Calculated properties

When Li2CuNbO4 (space group P-6m2, no. 187) is calculated with DFT-PBEsol, the formation energy is -1.78 eV per atom.

When rock salt indium monoselenide is calculated with DFT-r2SCAN, the density of states within about 0.2 eV of the Fermi level is 0.477 states/eV per atom and the mean Fermi velocity is 8.558 10⁵ m/s.

When ordered Ga0.5Al0.5As (space group P3m1, no. 156) (P3m1-type order, 33% pairs of dissimilar atoms) is calculated with DFT-PBEsol, the density is 4.488 g/cm³, the mean distance to the nearest neighbour is 2.453 Å, the lattice constant a is 3.999 Å and the lattice constant c is 19.76 Å.

Experiment gives SnSb (rhombohedral, incommensurately modulated superlattice, R-3m) a Debye temperature of 208 K (calorimetric, specific heat). When NaCl-type tin antimonide is calculated with DFT-PBEsol, the elastic constant C44 is 16.53 GPa, the Poisson's ratio (Hill average) is 0.294, the longitudinal speed of sound in a polycrystal is 3.707 km/s, the transverse speed of sound in a polycrystal is 2.002 km/s and the elastic Debye temperature is 218.9 K.

When rutile vanadium dioxide (uniaxial [001] strain of +2.4%, laterally clamped) is calculated with SevenNet-0 (machine-learned potential), the energy relative to the unstrained cell is 6.304 meV/atom and the uniaxial stress, positive in tension is 5.757 GPa.

When LaTiSbO6 (space group P312, no. 149) is calculated with DFT-PBE, the lattice constant a is 5.273 Å, the lattice constant c is 5.209 Å, the density is 5.355 g/cm³ and the mean distance to the nearest neighbour is 2.043 Å.

Experimentally, unstrained FeCo (ordered CsCl type, Pm-3m) has a saturation moment per atom of 2.5 μB (298 K, atomically ordered, approximate value). When FeCo (space group R-3m, no. 166) (fixed IrCo cell) is calculated with LDA (VWN), the magnetic moment is 2.13 μB per atom.

We ran HSE06@PBE on Be3CS (space group P3m1, no. 156) ((0001) plane strained biaxially by -3.6%) and found that its theoretical band gap is 1.98 eV.

When Al5InAs3P3 (space group P1, no. 1) is calculated with DFT-PBEsol, the lattice constant a is 6.897 Å, the lattice constant b is 6.902 Å, the lattice constant c is 6.907 Å, the density is 3.507 g/cm³, the mean distance to the nearest neighbour is 2.404 Å and the shortest distance from In to its first shell of neighbours is 2.530 Å.

When Sr2Zr2O3S3 (space group Pmmm, no. 47) is calculated with WC, the theoretical band gap is 0.89 eV.

When SnWO5 (space group Pmc21, no. 26) is calculated with DFT-PBEsol, the theoretical band gap is 1.97 eV.

We ran PET-OMAD-S (machine-learned potential) on B3N2P (space group Imm2, no. 44) (uniaxial [100] strain of -0.8%) and found that its volume is 7.6 Å³ per atom.